Relaxed structures from a DFT study of Ta on B's site in BAs (F-43m)

They can include metastable forms and reference structures, such as a clean host or a free molecule. Learned potentials proposed many of the starting structures, and made any amorphous part.

A periodic cell (As27B26Ta, charge -2), relaxed in HSE06 with forces of up to 0.15 eV/Å left:
54
Lattice="-7.1767 0 7.1767 0 7.1767 7.1767 -7.1767 7.1767 0" pbc="T T T"
B -7.203 4.783 2.426
B -2.413 4.757 2.374
B -9.583 7.157 2.435
B -4.788 7.175 2.413
B -7.177 9.559 2.412
As -3.605 3.567 3.585
As -5.981 5.968 3.6
As -8.387 8.373 3.6
B -2.37 2.427 4.797
B -9.587 4.775 4.814
B -4.742 4.811 4.795
B -2.439 7.131 4.796
B -7.185 7.17 4.8
B -4.799 9.556 4.801
B -7.217 11.914 4.796
Ta -5.989 1.197 5.971
As -8.382 5.969 5.991
As -3.579 5.957 6.006
As -5.994 8.363 5.997
As -8.4 10.778 6.005
As -5.807 3.71 6.077
As -10.64 8.526 6.076
B -7.173 4.768 7.18
B -9.579 7.176 7.186
B -4.797 7.159 7.197
B -2.425 9.547 7.163
B -7.197 9.56 7.197
B -4.804 11.931 7.161
B -11.801 9.716 7.301
B -9.544 11.989 7.258
As -8.376 3.55 8.346
As -10.797 5.973 8.349
As -6.004 5.948 8.374
As -13.178 8.348 8.432
As -8.407 8.356 8.377
As -3.591 8.357 8.389
As -5.999 10.771 8.385
As -8.313 13.235 8.389
As -10.707 10.826 8.502
B -7.25 7.102 9.517
B -9.554 9.564 9.634
B -4.808 9.556 9.559
B -11.976 11.979 9.634
As -6.068 8.31 10.564
As -8.411 5.938 10.764
As -10.771 8.345 10.788
As -13.188 10.757 10.787
As -8.357 10.754 10.802
As -10.793 13.18 10.806
B -7.38 9.365 11.847
B -4.981 7.006 11.876
As -8.515 8.274 13.169
As -10.781 10.75 13.179
As -13.266 13.014 13.18

A periodic cell (As27B26Ta, charge +2), relaxed in DD-RSH-CAM:
54
Lattice="-7.1767 0 7.1767 0 7.1767 7.1767 -7.1767 7.1767 0" pbc="T T T"
B -2.428 2.4 0.031
B -4.78 4.749 0.034
B -4.762 2.413 2.361
B -2.392 4.784 2.415
B -4.784 7.148 2.439
B -7.202 9.569 2.438
As -3.592 3.585 3.593
As -6.01 5.966 3.597
As -8.387 8.345 3.594
B -2.361 2.409 4.765
B -4.768 4.814 4.768
B -7.192 7.164 4.805
B -2.434 7.158 4.796
B -4.802 9.554 4.808
B -7.196 11.923 4.8
As -5.987 3.738 5.976
As -8.387 5.969 5.991
As -3.603 5.974 5.997
As -10.617 8.369 5.978
As -5.998 8.358 5.99
As -8.383 10.751 5.998
Ta -6.052 1.129 6.056
B -7.216 4.792 7.224
B -9.563 7.138 7.226
B -4.804 7.168 7.189
B -11.914 9.603 7.194
B -7.189 9.551 7.19
B -9.578 11.955 7.183
As -8.388 3.569 8.394
As -10.785 5.964 8.395
As -5.993 5.971 8.378
As -3.598 8.347 8.376
As -8.387 8.362 8.377
As -10.756 10.778 8.419
As -6.01 10.754 8.382
As -8.368 13.158 8.375
As -13.224 8.302 8.527
B -4.826 4.769 9.589
B -7.212 7.145 9.559
B -9.589 9.53 9.587
B -7.199 11.952 9.581
B -9.578 14.337 9.577
As -5.987 8.374 10.606
As -8.423 10.782 10.748
As -10.754 13.114 10.748
As -8.38 5.974 10.798
As -10.787 8.358 10.788
As -13.175 10.745 10.79
B -4.746 7.164 11.895
B -7.207 9.608 11.888
B -9.593 11.943 12.001
As -8.514 8.316 13.229
As -10.793 10.742 13.179
As -13.223 13.016 13.243

A periodic cell (As27B26Ta, charge +1, net moment 1 μB), relaxed in DD-RSH-CAM with forces of up to 0.10 eV/Å left:
54
Lattice="-7.1767 0 7.1767 0 7.1767 7.1767 -7.1767 7.1767 0" pbc="T T T"
B -2.398 4.778 2.41
B -4.777 7.167 2.434
B -7.187 9.574 2.433
As -3.599 3.575 3.586
As -6.008 5.974 3.58
As -8.379 8.345 3.579
B -2.365 2.396 4.758
B -9.59 4.769 4.823
B -4.779 4.809 4.761
B -7.19 7.164 4.798
B -2.435 7.152 4.806
B -4.8 9.556 4.811
B -7.202 11.923 4.812
Ta -6.034 1.144 6.033
As -5.966 3.733 5.995
As -8.385 5.971 5.991
As -3.608 5.962 5.992
As -10.618 8.39 5.998
As -5.999 8.357 5.989
As -8.396 10.746 5.992
B -7.21 4.789 7.22
B -9.564 7.144 7.223
B -4.804 7.163 7.189
B -11.892 9.628 7.211
B -7.193 9.55 7.189
B -2.427 9.565 7.203
B -9.589 11.943 7.189
B -4.792 11.929 7.206
As -8.359 13.162 8.319
As -8.386 3.564 8.387
As -10.788 5.966 8.389
As -5.996 5.969 8.382
As -3.598 8.35 8.376
As -8.39 8.36 8.383
As -10.751 10.785 8.431
As -6.005 10.752 8.38
As -13.184 8.344 8.497
B -4.774 9.577 9.534
B -7.221 7.138 9.559
B -9.58 9.539 9.601
B -11.996 11.954 9.603
B -7.203 11.959 9.565
B -9.569 14.33 9.561
As -5.997 8.368 10.592
As -8.39 5.965 10.799
As -10.777 8.359 10.798
As -13.175 10.755 10.8
As -8.404 10.785 10.758
As -10.752 13.132 10.759
B -4.775 7.16 11.895
B -7.217 9.576 11.888
As -10.789 10.746 13.181
As -8.513 8.266 13.273
As -13.283 13.021 13.296

A periodic cell (As27B26Ta, charge -1, net moment 1 μB), relaxed in DD-RSH-CAM with forces of up to 0.16 eV/Å left:
54
Lattice="-7.1767 0 7.1767 0 7.1767 7.1767 -7.1767 7.1767 0" pbc="T T T"
B -2.407 4.771 2.407
B -4.782 7.182 2.426
B -7.175 9.573 2.428
As -3.607 3.568 3.586
As -5.997 5.971 3.578
As -8.38 8.356 3.578
B -9.585 4.771 4.815
B -4.783 4.802 4.773
B -7.188 7.164 4.796
B -2.434 7.158 4.806
B -9.547 9.569 4.771
B -4.798 9.559 4.808
B -7.197 11.933 4.818
Ta -6.028 1.15 6.003
As -5.938 3.731 6.025
As -8.386 5.97 5.996
As -3.601 5.954 5.987
As -10.621 8.406 6.017
As -5.996 8.358 5.989
As -8.399 10.753 5.987
B -7.205 4.789 7.213
B -9.563 7.152 7.217
B -4.801 7.159 7.19
B -11.882 9.647 7.226
B -7.194 9.554 7.191
B -2.424 9.557 7.185
B -9.58 11.95 7.206
B -4.798 11.934 7.186
As -8.335 13.177 8.306
As -8.386 3.56 8.377
As -10.793 5.971 8.378
As -6.002 5.963 8.385
As -8.393 8.358 8.388
As -3.592 8.357 8.377
As -10.747 10.783 8.435
As -5.993 10.758 8.378
As -13.197 8.339 8.465
B -4.785 9.565 9.536
B -7.227 7.129 9.551
B -9.572 9.551 9.614
B -11.986 11.961 9.612
B -7.204 11.956 9.569
B -9.565 14.324 9.564
As -6.011 8.346 10.574
As -8.395 5.962 10.795
As -10.774 8.354 10.794
As -13.179 10.763 10.8
As -8.373 10.768 10.777
As -10.765 13.157 10.775
B -4.804 7.171 11.887
B -7.241 9.513 11.892
As -10.781 10.754 13.179
As -8.513 8.242 13.274
As -13.327 13.032 13.325

A periodic cell (As27B26Ta, charge -2), relaxed in DD-RSH-CAM with forces of up to 0.21 eV/Å left:
54
Lattice="-7.1767 0 7.1767 0 7.1767 7.1767 -7.1767 7.1767 0" pbc="T T T"
B -2.407 4.76 2.385
B -4.793 7.179 2.412
B -7.18 9.558 2.419
As -3.605 3.566 3.584
As -5.983 5.965 3.591
As -8.385 8.368 3.595
B -9.587 4.774 4.814
B -4.751 4.809 4.786
B -2.44 7.137 4.795
B -7.184 7.165 4.799
B -9.544 9.59 4.788
B -4.798 9.556 4.803
B -7.196 11.931 4.804
Ta -6.026 1.19 5.984
As -8.381 5.964 5.993
As -3.585 5.952 5.997
As -5.994 8.36 5.996
As -10.632 8.461 6.032
As -8.393 10.775 5.998
As -5.837 3.725 6.063
B -7.182 4.774 7.189
B -9.568 7.165 7.197
B -4.798 7.157 7.196
B -2.43 9.548 7.17
B -7.193 9.56 7.197
B -11.832 9.687 7.246
B -4.799 11.934 7.165
B -9.548 11.98 7.243
As -8.377 3.548 8.353
As -10.795 5.973 8.357
As -6.005 5.951 8.379
As -13.231 8.311 8.441
As -8.398 8.357 8.385
As -3.591 8.354 8.388
As -5.992 10.77 8.383
As -8.305 13.229 8.365
As -10.721 10.797 8.47
B -7.234 7.112 9.536
B -9.561 9.559 9.629
B -4.799 9.562 9.553
B -11.981 11.968 9.624
B -7.2 11.959 9.591
B -9.578 14.327 9.601
As -6.048 8.333 10.575
As -8.4 5.946 10.774
As -10.776 8.345 10.786
As -13.184 10.758 10.788
As -8.361 10.761 10.79
As -10.791 13.174 10.799
B -4.874 7.114 11.919
B -7.366 9.402 11.86
As -8.523 8.274 13.187
As -10.781 10.752 13.179
As -13.311 13.03 13.265

A periodic cell (As27B26Ta, charge -4), relaxed in DD-RSH-CAM with forces of up to 0.30 eV/Å left:
54
Lattice="-7.1767 0 7.1767 0 7.1767 7.1767 -7.1767 7.1767 0" pbc="T T T"
B -2.411 4.773 2.391
B -4.802 7.186 2.42
B -7.175 9.558 2.424
As -3.61 3.569 3.592
As -5.988 5.964 3.585
As -8.392 8.369 3.587
B -9.576 4.776 4.814
B -4.767 4.806 4.803
B -2.439 7.15 4.808
B -7.188 7.168 4.798
B -9.552 9.588 4.801
B -4.8 9.557 4.812
B -7.206 11.917 4.808
Ta -6 1.194 5.934
As -8.384 5.971 6.003
As -3.589 5.95 5.994
As -5.992 8.364 6.006
As -10.662 8.495 6.04
As -8.403 10.766 5.993
As -5.85 3.705 6.067
B -7.174 4.777 7.204
B -9.582 7.188 7.196
B -4.795 7.155 7.194
B -2.418 9.549 7.18
B -7.2 9.56 7.195
B -4.802 11.937 7.179
B -9.546 11.984 7.236
B -11.86 9.683 7.329
As -8.294 13.237 8.32
As -8.376 3.554 8.371
As -10.805 5.985 8.367
As -5.994 5.953 8.387
As -8.399 8.359 8.388
As -3.584 8.359 8.383
As -5.994 10.772 8.384
As -13.139 8.411 8.464
As -10.705 10.809 8.451
B -7.219 7.129 9.529
B -4.793 9.556 9.543
B -9.561 9.568 9.632
B -11.956 11.962 9.626
B -7.218 11.962 9.588
B -9.565 14.317 9.588
As -6.032 8.325 10.593
As -8.396 5.961 10.777
As -10.777 8.347 10.787
As -8.353 10.739 10.801
As -13.185 10.759 10.787
As -10.785 13.18 10.798
B -7.41 9.344 11.84
B -4.997 6.953 11.851
As -8.509 8.278 13.193
As -10.773 10.756 13.188
As -13.25 13.024 13.185

A periodic cell (As27B26Ta, charge -3, net moment 1 μB), relaxed in DD-RSH-CAM with forces of up to 0.41 eV/Å left:
54
Lattice="-7.1767 0 7.1767 0 7.1767 7.1767 -7.1767 7.1767 0" pbc="T T T"
B -2.412 4.765 2.387
B -4.792 7.181 2.418
B -7.175 9.561 2.419
As -3.611 3.567 3.59
As -5.985 5.968 3.59
As -8.387 8.37 3.59
B -9.581 4.775 4.814
B -4.759 4.808 4.797
B -2.438 7.142 4.802
B -7.186 7.169 4.799
B -9.548 9.595 4.797
B -4.799 9.557 4.807
B -7.211 11.916 4.802
Ta -6.009 1.179 5.961
As -8.384 5.971 5.998
As -3.587 5.955 5.997
As -5.994 8.363 6.001
As -8.401 10.771 5.997
As -5.84 3.706 6.067
As -10.651 8.505 6.055
B -7.176 4.773 7.194
B -9.581 7.181 7.193
B -4.797 7.157 7.197
B -2.423 9.55 7.175
B -7.198 9.56 7.197
B -4.801 11.932 7.172
B -9.549 11.984 7.243
B -11.84 9.691 7.318
As -8.304 13.235 8.342
As -8.377 3.553 8.361
As -10.8 5.979 8.361
As -6 5.952 8.383
As -8.403 8.356 8.383
As -3.588 8.358 8.387
As -5.997 10.77 8.386
As -13.148 8.387 8.453
As -10.709 10.816 8.467
B -7.234 7.119 9.529
B -9.56 9.566 9.629
B -4.8 9.555 9.553
B -11.964 11.969 9.626
B -7.21 11.964 9.591
B -9.571 14.324 9.596
As -6.043 8.318 10.584
As -8.404 5.95 10.771
As -10.772 8.346 10.788
As -8.357 10.748 10.796
As -13.185 10.76 10.786
As -10.785 13.177 10.797
B -4.976 6.979 11.864
B -7.388 9.376 11.857
As -8.515 8.278 13.185
As -10.777 10.753 13.183
As -13.251 13.016 13.18

A periodic cell (As27B26Ta, net moment 2 μB), relaxed in DD-RSH-CAM with forces of up to 0.10 eV/Å left:
54
Lattice="-7.1767 0 7.1767 0 7.1767 7.1767 -7.1767 7.1767 0" pbc="T T T"
B -2.401 4.776 2.412
B -4.782 7.169 2.435
B -7.185 9.573 2.435
As -3.602 3.575 3.591
As -6.002 5.968 3.585
As -8.383 8.353 3.583
B -4.777 4.809 4.773
B -7.19 7.164 4.8
B -2.435 7.158 4.806
B -9.542 9.576 4.771
B -4.8 9.556 4.808
B -7.198 11.926 4.814
Ta -6.036 1.137 6.035
As -5.986 3.737 5.985
As -8.388 5.969 5.993
As -3.601 5.961 5.994
As -10.618 8.369 5.983
As -5.997 8.357 5.991
As -8.394 10.752 5.994
B -7.215 4.797 7.22
B -9.56 7.143 7.221
B -4.801 7.163 7.192
B -11.913 9.622 7.212
B -7.191 9.552 7.192
B -2.427 9.568 7.192
B -9.582 11.948 7.201
B -4.789 11.929 7.194
As -8.344 13.17 8.322
As -8.387 3.565 8.385
As -10.79 5.969 8.386
As -5.999 5.968 8.385
As -8.389 8.359 8.386
As -3.593 8.354 8.377
As -10.761 10.77 8.416
As -5.998 10.756 8.381
As -13.217 8.314 8.5
B -4.776 9.574 9.543
B -7.217 7.14 9.566
B -9.584 9.541 9.599
B -11.993 11.95 9.598
B -7.204 11.958 9.569
B -9.564 14.327 9.563
As -5.995 8.361 10.611
As -8.389 5.967 10.801
As -10.779 8.353 10.793
As -13.179 10.756 10.796
As -8.394 10.775 10.755
As -10.757 13.139 10.753
B -4.751 7.155 11.903
B -7.227 9.593 11.91
B -9.588 11.945 11.989
As -8.508 8.286 13.242
As -10.785 10.75 13.176
As -13.272 13.027 13.277

A periodic cell (As27B26Ta), relaxed in DD-RSH-CAM with forces of up to 0.21 eV/Å left:
54
Lattice="-7.1767 0 7.1767 0 7.1767 7.1767 -7.1767 7.1767 0" pbc="T T T"
B -2.403 4.772 2.415
B -4.776 7.177 2.431
B -7.179 9.571 2.431
As -3.607 3.564 3.587
As -6.005 5.976 3.575
As -8.378 8.348 3.575
B -9.587 4.773 4.816
B -4.79 4.799 4.762
B -7.188 7.166 4.795
B -2.432 7.157 4.811
B -9.552 9.557 4.762
B -4.797 9.559 4.812
B -7.2 11.927 4.817
Ta -6.016 1.154 6.005
As -5.948 3.722 6.02
As -8.384 5.973 5.992
As -3.61 5.956 5.986
As -10.629 8.409 6.03
As -5.997 8.358 5.987
As -8.402 10.744 5.985
B -7.205 4.785 7.216
B -9.567 7.151 7.22
B -4.804 7.16 7.189
B -11.866 9.649 7.221
B -7.195 9.551 7.19
B -2.422 9.557 7.198
B -9.586 11.947 7.19
B -4.796 11.933 7.2
As -8.347 13.173 8.293
As -8.387 3.561 8.385
As -10.79 5.967 8.386
As -5.999 5.966 8.384
As -8.394 8.359 8.385
As -3.597 8.355 8.375
As -10.742 10.797 8.435
As -5.996 10.754 8.378
As -13.16 8.367 8.476
B -7.228 7.133 9.55
B -4.787 9.562 9.532
B -9.576 9.546 9.607
B -11.992 11.959 9.609
B -7.203 11.962 9.559
B -9.565 14.328 9.557
As -6.016 8.357 10.573
As -8.393 5.963 10.798
As -10.77 8.361 10.801
As -13.174 10.762 10.804
As -8.392 10.784 10.765
As -10.756 13.141 10.766
B -4.814 7.16 11.883
B -7.224 9.529 11.875
As -10.781 10.753 13.179
As -8.507 8.236 13.304
As -13.324 13.024 13.337

A periodic cell (As27B26Ta, charge -2, net moment 2 μB), relaxed in DD-RSH-CAM with forces of up to 0.15 eV/Å left:
54
Lattice="-7.1767 0 7.1767 0 7.1767 7.1767 -7.1767 7.1767 0" pbc="T T T"
B -2.414 4.763 2.404
B -4.796 7.181 2.425
B -7.181 9.572 2.435
As -3.62 3.565 3.595
As -5.999 5.97 3.584
As -8.386 8.358 3.585
B -9.578 4.769 4.817
B -4.79 4.799 4.79
B -2.449 7.143 4.797
B -7.19 7.166 4.802
B -9.555 9.573 4.784
B -4.798 9.557 4.809
B -7.192 11.932 4.81
Ta -6.035 1.197 5.985
As -3.602 5.948 5.991
As -8.384 5.967 6.003
As -10.653 8.403 6.01
As -5.995 8.359 5.997
As -8.395 10.763 5.992
As -5.898 3.728 6.077
B -7.197 4.788 7.223
B -9.573 7.161 7.215
B -4.8 7.156 7.195
B -7.196 9.557 7.194
B -2.425 9.552 7.18
B -4.799 11.936 7.182
B -9.559 11.971 7.22
B -11.88 9.664 7.293
As -8.312 13.216 8.306
As -8.387 3.554 8.377
As -10.8 5.973 8.381
As -6 5.959 8.391
As -8.395 8.358 8.39
As -3.589 8.354 8.381
As -10.712 10.793 8.429
As -6.001 10.769 8.38
As -13.155 8.4 8.475
B -7.224 7.122 9.548
B -4.797 9.56 9.541
B -9.565 9.561 9.619
B -11.97 11.954 9.609
B -7.215 11.967 9.575
B -9.561 14.318 9.57
As -6.015 8.325 10.595
As -8.402 5.954 10.785
As -10.777 8.35 10.786
As -13.179 10.762 10.793
As -8.365 10.762 10.782
As -10.759 13.157 10.773
B -4.825 7.089 11.893
B -7.354 9.42 11.855
As -8.527 8.273 13.194
As -10.778 10.753 13.182
As -13.231 13.052 13.215

A periodic cell (As27B26Ta, charge -2), relaxed in DD-RSH-CAM with forces of up to 0.27 eV/Å left:
54
Lattice="-7.1767 0 7.1767 0 7.1767 7.1767 -7.1767 7.1767 0" pbc="T T T"
B -7.2 4.781 2.421
B -2.407 4.759 2.384
B -9.584 7.156 2.432
B -4.79 7.177 2.412
B -7.178 9.558 2.414
As -3.604 3.567 3.586
As -5.982 5.967 3.595
As -8.384 8.371 3.597
B -4.746 4.81 4.79
B -2.438 7.135 4.795
B -7.184 7.168 4.8
B -9.544 9.596 4.791
B -4.798 9.557 4.801
B -7.203 11.923 4.799
Ta -6.014 1.188 5.972
As -8.381 5.966 5.99
As -3.582 5.957 6
As -5.993 8.363 5.996
As -8.395 10.776 6
As -5.828 3.719 6.064
As -10.629 8.486 6.05
B -7.179 4.771 7.184
B -9.571 7.166 7.194
B -4.797 7.159 7.197
B -7.194 9.561 7.197
B -2.431 9.551 7.171
B -4.798 11.93 7.167
B -9.549 11.982 7.246
B -11.819 9.693 7.264
As -8.377 3.551 8.351
As -10.792 5.97 8.357
As -6.005 5.951 8.375
As -13.207 8.326 8.432
As -8.4 8.356 8.38
As -3.594 8.358 8.391
As -5.993 10.769 8.385
As -8.315 13.23 8.38
As -10.72 10.808 8.482
B -7.241 7.107 9.528
B -9.559 9.56 9.626
B -4.803 9.561 9.561
B -11.98 11.975 9.628
As -6.058 8.326 10.569
As -8.403 5.943 10.77
As -10.772 8.345 10.787
As -13.184 10.758 10.786
As -8.363 10.756 10.793
As -10.795 13.178 10.805
B -4.919 7.067 11.911
B -7.373 9.391 11.857
B -9.588 11.951 11.988
As -8.524 8.277 13.184
As -10.781 10.752 13.179
As -13.284 13.016 13.226

A periodic cell (As27B26Ta, charge -2), relaxed in r2SCAN with forces of up to 0.18 eV/Å left:
54
Lattice="-7.1767 0 7.1767 0 7.1767 7.1767 -7.1767 7.1767 0" pbc="T T T"
B -7.205 4.784 2.424
B -2.414 4.756 2.377
B -9.58 7.154 2.43
B -4.789 7.177 2.413
B -7.178 9.563 2.414
As -3.609 3.568 3.589
As -5.983 5.968 3.598
As -8.386 8.37 3.598
B -2.37 2.426 4.797
B -9.584 4.774 4.813
B -4.745 4.809 4.8
B -2.441 7.13 4.795
B -7.185 7.169 4.8
B -4.799 9.556 4.801
B -7.213 11.916 4.795
Ta -6.001 1.191 5.97
As -8.381 5.97 5.991
As -3.581 5.957 6.003
As -5.994 8.362 5.997
As -8.397 10.777 6.004
As -5.81 3.709 6.084
As -10.642 8.521 6.074
B -7.174 4.771 7.184
B -9.58 7.174 7.188
B -4.797 7.159 7.196
B -2.427 9.549 7.164
B -7.196 9.56 7.196
B -4.803 11.929 7.164
B -11.809 9.706 7.31
B -9.541 11.992 7.253
As -8.377 3.55 8.349
As -10.798 5.973 8.353
As -6.001 5.95 8.377
As -13.168 8.363 8.436
As -8.405 8.356 8.379
As -3.591 8.356 8.39
As -6 10.771 8.386
As -8.309 13.237 8.381
As -10.703 10.826 8.492
B -7.246 7.103 9.52
B -9.556 9.566 9.629
B -4.809 9.556 9.56
B -11.972 11.977 9.63
As -6.07 8.316 10.571
As -8.411 5.939 10.764
As -10.771 8.346 10.785
As -13.185 10.76 10.785
As -8.359 10.754 10.799
As -10.787 13.177 10.802
B -7.396 9.358 11.839
B -4.962 7.005 11.887
As -8.522 8.276 13.167
As -10.781 10.751 13.178
As -13.263 13.013 13.185
